Calculated properties

With HSE, we obtain for SrGe(PO4)2 in C2/m, no. 12 a calculated least direct gap of 6.67 eV, a density of 3.92 g/cm³ and an energy above competing phases of -17 meV/atom.
With HSE, we obtain for KNd2NbO6 in P21/c (remark: 4f levels left out) a calculated least direct gap of 5.24 eV.
With r²SCAN, we obtain for CaCuAs in P63/mmc a calculated least direct gap of 0.90 eV.
Calculations on CdAlSbTe in Pca21 with r2SCANh yield a calculated least direct gap of 2.07 eV, a calculated band gap with spin-orbit coupling of 1.86 eV, a density of 5.07 g/cm³ and an energy above competing phases of 14 meV/atom.
With HSE, we obtain for Li7NbO6 in R3 a calculated least direct gap of 5.70 eV, a calculated band gap with spin-orbit coupling of 5.47 eV, a density of 3.10 g/cm³ and an energy above competing phases of 37 meV/atom.
In the lab, CdGeP2 (I-42d) shows a band gap of 1.8 eV and a density of 4.48 g/cm³ (chalcopyrite). With HSE06+D3, we obtain for chalcopyrite CdGeP2 in I-42d a calculated least direct gap of 1.95 eV, a density of 4.74 g/cm³ and an energy above competing phases of -30 meV/atom.
With r²SCAN, we obtain for Ca2(O2)F2 in C2/m, no. 12 a calculated least direct gap of 4.60 eV.
When Mg2SiO4 (Pnma) is measured, the optical gap is 8.4 eV (optical absorption and reflectivity). Calculations on Mg2SiO4 in Cmc21 with HSE yield a calculated least direct gap of 6.75 eV.
Calculations on Hf3MoN6 in Cmc21 with r²SCAN yield a calculated least direct gap of 2.09 eV.
With HSE, we obtain for CsCuTe3 in C2/c, no. 15 a calculated least direct gap of 1.20 eV, a density of 5.05 g/cm³ and an energy above competing phases of 43 meV/atom.
With HSE, we obtain for sodium aluminum tetrafluoride in Cmcm, no. 63 a calculated least direct gap of 9.27 eV.
In the lab, ScBO3 (R-3c) shows a density of 3.45 g/cm³ (calcite type). Calculations on calcite-type scandium orthoborate with r2SCAN0 yield a calculated least direct gap of 7.52 eV, a density of 3.49 g/cm³ and an energy above competing phases of -20 meV/atom.